CH8N10 (P-1): theory against experiment

Volume
- calculated, r2SCAN+rVV10: 8.96 Å³/atom
- experiment: 9.55 Å³/atom (173 K, diffraction)